C8H32B6CrO2 [P21/c], P = 4.5 GPa / rVV10 (remark: not the ground state; doubtful: the run may have ended in a false, metastable or unconverged electronic or spin state) / direction-averaged hole mass mh (harmonic mean): 8.093 m0
GeSi13 [Cm], P = 1 GPa / DFT-LDA / atomic volume: 19.5 Å³ per atom
chalcopyrite AgInSe2, +2.4% uniaxial deformation along [001] / DFT-LDA / atomic volume: 26.5 Å³ per atom; vs observed: unstrained AgInSe2 (I-42d): volume = 27.27 Å³/atom (diffraction)
RbFeF6 (rubidium iron fluoride) [R-3m] / r2SCAN meta-GGA / volumetric mass density: 3.532 g/cm3 / mean nearest-neighbour distance: 1.905 Å / a-axis lattice constant: 7.522 Å / lattice parameter c: 7.348 Å / average distance from the Fe site to its 6 nearest neighbors: 1.760 Å
CdSe (cadmium selenide) [P42/mnm], biaxial ε∥ = +4.5%, (100) plane / r2SCAN meta-GGA / mean in-plane stress σ∥ (positive = tensile): 2.542 GPa
Mg2CdZnS4 (magnesium cadmium zinc sulfide) [P1] / PET-OMat-S (machine-learned potential) / GH: 21.56 GPa / E_Hill: 57.42 GPa / ω_max(Γ) of the simulation cell: 383.4 1/cm / energy relative to the R3m ordering: -9.232 meV atom⁻¹ / νH: 0.332 / polycrystalline P-wave velocity: 5.179 km s⁻¹
C2ZnN2 [I-42d], P = 4 GPa / DFT (PBEsol) / theoretical bandgap energy: 4.83 eV
CaCdMo2O8 (calcium cadmium molybdenum oxide) [I-4] / DFT (PBEsol) / atomic volume: 12.5 Å³ per atom
PtRe2Se2Te4 [P-6m2] / HSE06 hybrid DFT / theoretical bandgap energy: 0.00 eV
Hf3Pd2Sn3 [P-62m] / r2SCAN meta-GGA / theoretical bandgap energy: 0.00 eV
ZrTiSi (zirconium titanium silicide) [Pnma] / vdW-DF-cx / DOS within ~0.4 eV of EF: 0.978 states/eV per atom
intermetallic Mn3Sn [P63/mmc] / r2SCAN meta-GGA / DOS within ~0.2 eV of EF: 0.800 states/eV per atom / degree of spin polarisation around EF: -51.90 % / maximum site-projected spin moment: 3.770 μB; vs observed: ordered moment = 3 μB (for Mn, by neutron diffraction)